Simulation summary

Experimentally, unstrained CuAlO2 (rhombohedral delafossite, R-3m) has a highest zone-centre phonon of 767.2 cm⁻¹ (Raman spectroscopy).
Task: estimate the DFT (PBEsol) result for CuAlO2 (P63/mmc) (on the lattice of CuGaO2) (remark: without LO-TO splitting).
Answer: top optical phonon 756 cm⁻¹

Q: What does DFT (PBEsol) give for ordered CdSe₀.₅Te₀.₅ (R3m) (remark: without LO-TO splitting)?
A: The top optical phonon is 176 cm⁻¹.